According to optB88-vdW, IrCuAl6 (P-6m2) (at 3 GPa) has a volume of 15.3 Å³ per atom.
At the PET-OMat-S (machine-learned potential) level, Sr2MgReO6 (Fm-3m) shows a volume of 12.7 Å³ per atom. As measured, Sr2MgReO6 (I4/mmm) has a volume of 12.30 Å³/atom (diffraction).
According to DFT (LDA), MnMgTe2 (P3m1) (remark: not the ground state) has a volume of 31.2 Å³ per atom.
At the DFT (LDA) level, PtZrS4 (P2/m) (-2% isotropic strain within the (100) plane) shows a volume of 18.3 Å³ per atom.
According to DFT (PBEsol), TiTaN2 (P-6m2) has a volume of 10.1 Å³ per atom.
According to PBE+D3(BJ), MoWSe4 (P-3m1) (+1.5% isotropic strain within the (0001) plane) has a volume of 20.3 Å³ per atom.
At the rigid-ion Morse (force field) level, Zn3MgO4 (P3m1) (+1% isotropic strain within the (0001) plane) shows a volume of 11.8 Å³ per atom.
At the DFT (r2SCAN) level, BaZrSe3 (Pnma) shows a volume of 27.9 Å³ per atom.
According to rev-vdW-DF2, Fe2PCl (P4mm) (+1% uniaxial deformation along [110]) has a volume of 16.8 Å³ per atom.
According to DFT (LDA), TiMn2AuO4 (Pmmm) has a volume of 11.2 Å³ per atom.
According to DFT (LDA), SnHfS2Se2 (P3m1) (at a pressure of 2 GPa) has a volume of 21.7 Å³ per atom.
According to WC, Al4PAsSb2 (I-4) has a volume of 25.1 Å³ per atom.
At the DFT (PBEsol) level, VNbHf2O8 (Cmm2) (-3% uniaxial deformation along [100]) shows a volume of 11.4 Å³ per atom.
According to EAM (force field), AlZr2 (I4/mcm) (-1% isotropic strain within the (001) plane) (remark: doubtful: it relaxed to a cell whose proportions differ from the given one's by over 8%) has a volume of 21.2 Å³ per atom.
According to GFN1-xTB (tight binding), α-Si3N4 (-1.2% uniaxial deformation along [0001]) has a volume of 11.4 Å³ per atom. Measurements on unstrained Si3N4 (P31c) find a volume of 10.49 Å³/atom (diffraction).
At the DFT (PBE) level, MoCSi (I4mm) (-1.6% isotropic strain within the (001) plane) shows a volume of 11.6 Å³ per atom.